Calculated properties

At the PBEsol level, the (0001) surface of β-Ge3N4 in P63/m (7.7 Å film) shows an ionization energy of 6.00 eV.

At the r2SCAN level, YScN<sub>2</sub>(100) surface in P4/nmm, no. 129 (thickness t = 10.1 Å) shows an ionization energy of 3.06 eV.

In the lab, GeSe (orthorhombic layered, Pnma) shows an ionisation energy of 5.48 eV (XPS). According to r2SCAN+rVV10, a 2D sheet of alpha-germanium selenide (number of layers: 4) has an ionization energy of 4.93 eV.

At the PBEsol level, the (11-20) surface of CuPt-ordered InGaSb2 in R3m (8.9 Å film) shows an ionization energy of 4.61 eV.

At the HSE06@PBE level, ordered PbS<sub>0.5</sub>Se<sub>0.5</sub>(110) surface in P4/mmm, no. 123 (thickness t = 12.2 Å) shows an ionization energy of 4.80 eV.

At the r2SCAN+rVV10 level, a 2D sheet of cadmium chloride (CdCl<sub>2</sub>) in R-3m, no. 166 (number of layers: 2) shows an ionization energy of 8.34 eV.

According to PBE, ordered Mg<sub>0.2</sub>Cd<sub>0.2</sub>Hg<sub>0.6</sub>S(100) surface in Imm2, no. 44 (thickness t = 6.2 Å) has an ionization energy of 5.43 eV.

According to PBE, a (110)-oriented slab of cesium iodide (CsI) (roughly 10 Å in thickness, outermost Cs sites occupied by Tl) has an ionization energy of 5.60 eV.

At the HSE06@PBE level, KSr<sub>2</sub>AsI<sub>2</sub>(11-20) surface in P-6m2, no. 187 (thickness t = 6.7 Å) shows an ionization energy of 2.97 eV.

Measurements on CdS (phase not stated) find an ionisation energy of 6.7 eV (single crystal, (110) face, 1x1 surface). At the LDA level, the (110) surface of zinc-blende CdS in F-43m (10.5 Å film) shows an ionization energy of 6.18 eV.

According to LDA, the (11-20) surface of MgZnSe2 in P3m1 (4.1 Å film) has an ionization energy of 6.48 eV.

According to r2SCAN, θ-alumina(001) surface (thickness t = 5.5 Å) has an ionization energy of 6.84 eV.

At the PBE level, ordered CdS<sub>0.6</sub>Se<sub>0.4</sub>(11-20) surface in R3m, no. 160 (thickness t = 8.4 Å) shows an ionization energy of 5.88 eV.

According to PBEsol, ordered Sn<sub>0.25</sub>Si<sub>0.75</sub>(010) surface in Fmm2, no. 42 (H-passivated thin film, t = 19.2 Å) has an ionization energy of 4.28 eV.

As measured, SiO2 (amorphous) has an ionisation energy of 9.4 eV. According to HSE06@PBE, α-quartz silica(0001) surface (thickness t = 5.4 Å) has an ionization energy of 9.65 eV.

According to LDA, the (100) surface of indium(I) iodide (InI) in Cmcm, no. 63 (thickness t = 4.7 Å) has an ionization energy of 5.72 eV.